Simulation summary

We ran PBE+D3(BJ) on a neutral selenium monovacancy (site 2 of 3) in Mo₂SSe₃ (P3m1, No. 156) (supercell size: 24 atoms) and found that its average outward displacement of the defect's nearest neighbors is -0.048 Å and its maximum host-atom displacement Δr_max is 0.059 Å.
We ran PET-OMat-S (machine-learned potential) on HfTa2C3 (P-3m1) and found that its incompressibility is 283 GPa.
When the (101̄0) face of α-Ta₂C (10.7 Å thick layer) is calculated with GGA-PBEsol, the surface energy is 3.93 J/m2.
We ran GGA-PBE on LuRu2Si2 (I4/mmm) and found that its mean atomic volume is 16.4 Å^3/atom. When LuRu2Si2 (I4/mmm) is measured, the volume is 16.11 Å³/atom (diffraction).
When YAg2Au2In (Imm2) is calculated with GGA-PBE, the D(E) averaged from about 0.4 eV below to about 0.4 eV above EF is 0.168 states/eV per atom.
When the (110) face of ZnSe (12.0 Å thick layer) is calculated with PBE0@PBE, the calculated Eg is 3.46 eV. In experiments on bulk ZnSe (zincblende, F-43m), the band gap is 2.7 eV (298 K).
We ran r²SCAN on the (001) face of PdNiGeSi (P2₁, No. 4) (11.1 Å thick layer) and found that its work function φ is 4.55 eV.
We ran PBE0@PBE on sinoite (Si₂N₂O) and found that its calculated minimum direct band gap is 7.143 eV.
We ran GGA-PBE on Zr3TiO8 (C222) and found that its Debye temperature ΘD from the average sound velocity is 429.5 K.
When Te₃Se (Im3̄m, No. 229) is calculated with PET-OMAD-S (machine-learned potential), the mean atomic volume is 28.7 Å^3/atom.
We ran GGA-PBEsol on a neutral germanium monovacancy (next to 1 C) in Ge₃C (P6₃mc, No. 186) (32-atom supercell, Ge-rich conditions) and found that its formation energy E_f is 0.12 eV.
We ran PBE+D3 on the (110) surface of rock-salt RbBr (Fm-3m) (9.7 Å film) (remark: doubtful: it includes the strain energy of another functional's geometry) and found that its surface energy is 0.39 J/m2.
We ran HSE06@PBE on the (110) face of NaSi₂N₃ (Cmc2₁, No. 36) (9.5 Å thick layer) and found that its calculated minimum direct band gap is 4.502 eV.
We ran MACE-MPA-0 (machine-learned potential) on Fe₅Ni₂ (C2/m, No. 12) (remark: without LO-TO splitting) and found that its highest Γ-point phonon frequency is 221 cm⁻¹.
When CdInGaO₄ (Imma, No. 74) is calculated with GGA-PBE (remark: doubtful), the reciprocal of the direction-averaged inverse hole effective mass is 1.445 mₑ.
We ran GGA-PBE on ramsdellite MnO2 (Pnma) (remark: not the ground state) and found that its net magnetization is 1.00 μ_B/atom.